Computed values

As measured, unstrained CsI (CsCl type, Pm-3m) has a shear modulus of 7.3 GPa. As measured, unstrained CsI (cubic, Pm-3m) has a Young's modulus of 18 GPa (293 K, polycrystal average from single-crystal data).
Q: What does DFT (PBE) give for CsI (space group Pm-3m) (on the lattice of TlI)?
A: The polycrystalline shear modulus in the Voigt-Reuss-Hill approximation is 15.26 GPa, the polycrystalline Young's modulus (Hill) is 39.55 GPa, the C11 is 46.12 GPa, the C12 is 25.30 GPa and the C44 is 19.73 GPa.

Q: What does rigid-ion Morse (force field) give for Ca₂TiSnO₆ (space group P4/mmm, tetragonal)?
A: The polycrystalline shear modulus in the Voigt-Reuss-Hill approximation is 99.33 GPa, the polycrystalline Young's modulus (Hill) is 248.6 GPa, the C11 is 301.7 GPa, the C12 is 96.33 GPa, the C13 is 98.91 GPa and the C33 is 308.7 GPa.

When InP (F-43m) is measured, the shear modulus is 36.5 GPa (zincblende, isotropic polycrystal average), the Young's modulus is 89 GPa, the C11 is 102.2 GPa (zinc blende, 300 K), the C12 is 57.6 GPa (cubic ZnS structure), the C44 is 46 GPa (cubic ZnS structure) and the Poisson's ratio is 0.369 (zincblende, 300 K, stress and strain within {111} plane; derived from measured elastic constants, ultrasonic wave velocity).
Task: estimate the GFN1-xTB (tight binding) result for zinc-blende InP (space group F-43m).
Answer: polycrystalline shear modulus in the Voigt-Reuss-Hill approximation 26.03 GPa, polycrystalline Young's modulus (Hill) 69.25 GPa, C11 91.42 GPa, C12 56.28 GPa, C44 33.88 GPa and Poisson's ratio (Hill) 0.330

As measured, BP (F-43m) has a shear modulus of 157 GPa (polycrystal, derived from nanoindentation modulus and X-ray bulk modulus) and a Young's modulus of 324 GPa.
Task: estimate the r²SCAN+rVV10 result for BP (space group P6₃/mmc, hexagonal).
Answer: polycrystalline shear modulus in the Voigt-Reuss-Hill approximation 49.65 GPa, polycrystalline Young's modulus (Hill) 121.5 GPa, C11 420.6 GPa, C12 112.6 GPa, C13 -0.86 GPa and C33 27.99 GPa